First-principles data

Crystal  Space group  Case  Method  Remark  Result  lab value
In2GaAlO6  P-6m2  -  PBEsol+D3(BJ)  -  electron effective mass 0.21 electron masses  -
Al2 Nb1 Ti1  Fm-3m  lattice fixed to that of TiNbRu2  optB88-vdW  -  density of states within about 0.2 eV of the Fermi level 0.918 states/eV per atom; mean Fermi velocity 3.531 10⁵ m/s  -
Re1 S4 Sn1  P2/m  -  PBE  -  density of states within about 0.2 eV of the Fermi level 0.615 states/eV per atom  -
tantalum(V) oxide  Pbam  under biaxial strain of -2% in the (001) plane  PBEsol  -  lowest optical phonon at the zone centre (negative if imaginary) 39.93 cm⁻¹; mean electronic relative permittivity 4.134; long-wavelength refractive index (mean over directions) 2.033  unstrained Ta2O5 (phase not stated): electronic permittivity 4.84 (refractive index squared), refractive index 2.28 (at 400 nm)
S4 V1 W1  P-6m2  -  PBE+D3(BJ)  -  density of states within about 0.2 eV of the Fermi level 0.295 states/eV per atom; spin polarisation near the Fermi level -38.44 %; largest spin moment on one atom 0.682 μB  -
Se4 Ta1 W1  P-6m2  -  r2SCAN  doubtful: it includes the strain energy of another functional's geometry  formation energy -0.7 eV per atom  -
Zn2SeTe  P-4m2  -0.5% biaxial strain in the (100) plane  RPBE  -  volume 27 Å³ per atom  -
Au2 Ge1 Si1 Sr2  Pmm2  -  r2SCAN  -  density of states within about 0.2 eV of the Fermi level 0.484 states/eV per atom  -
Ca1 Mg2 Sb2  P-3m1  -  PBEsol  without LO-TO splitting  highest zone-center phonon 256 cm⁻¹  -
PtCoO2  R-3m  -3% uniaxial strain along [11-20]  r2SCAN  -  density of states within about 0.2 eV of the Fermi level 0.136 states/eV per atom; uniaxial stress, positive in tension -9.899 GPa  -
Mn  Im-3m  -  LDA  not the ground state  density of states within about 0.2 eV of the Fermi level 2.161 states/eV per atom; mean Fermi velocity 2.728 10⁵ m/s; spin polarisation near the Fermi level 36.99 %; largest spin moment on one atom 0.647 μB  Mn (I-43m): ordered moment 1.7 μB (for Mn)
C2 Si1 Ti1  P3m1  lattice fixed to that of ZrSiC2  HSE06  -  calculated band gap 1.6 eV  -
Cr1 N2 Ta1  Imm2  -  vdW-DF-cx  -  volume 9 Å³ per atom  -
rock-salt titanium monocarbide  -  -  GFN1-xTB (tight binding)  -  shear modulus (Hill average) 140.1 GPa; Young's modulus (Hill average) 358.8 GPa; elastic constant C11 463.2 GPa; elastic constant C12 177.4 GPa; elastic constant C44 138.2 GPa; Poisson's ratio (Hill average) 0.281  shear modulus 186 GPa (single crystal, 298 K), Young's modulus 451 GPa (fcc), C11 500 GPa, C12 113 GPa (cubic, single crystal, 298 K), C44 177 GPa (single crystal), Poisson's ratio 0.19 (ceramic, 298 K, hot-pressed, pulse echo overlap)
Mg1 O3 Sn2  P4mm  -  SevenNet-l3i5 (machine-learned potential)  doubtful: it includes the strain energy of another functional's geometry  formation energy -1.6 eV per atom  -
SnSe2  -  sheet, on the lattice of ZrSe2  PET-OMat-S (machine-learned potential)  -  lowest optical phonon at the zone centre (negative if imaginary) 105.8 cm⁻¹  -
C2 V1 W1  Pmm2  -  PBEsol  -  density of states within about 0.2 eV of the Fermi level 0.737 states/eV per atom; mean Fermi velocity 2.959 10⁵ m/s  -
Al1 As1 In2 Sb2  P3m1  under biaxial strain of +1.6% in the (0001) plane  MACE-MPA-0 (machine-learned potential)  -  volume 32 Å³ per atom  -
In1 Pd1 Sn2  P-3m1  -  PET-OMat-S (machine-learned potential)  -  volume 25 Å³ per atom  -
Mg4 Se1 Te3  P-4m2  -  PBEsol  -  static dielectric constant 8  -
In1 Nb1 V2  Ama2  under biaxial strain of +0.75% in the (001) plane  revTPSS  -  density of states within about 0.2 eV of the Fermi level 1.317 states/eV per atom  -
Mg1 O6 Si2 Zn1  R3  -3.6% strain applied along the [11-20] axis  PET-OMAD-S (machine-learned potential)  -  volume 9 Å³ per atom  -
zinc telluride  P63mc  -  PBEsol  -  volume 28 Å³ per atom  ZnTe (F-43m): volume 28.22 Å³/atom (diffraction)
Ru5NiGe3Si3  Imm2  -  PBEsol  -  volume 13 Å³ per atom  -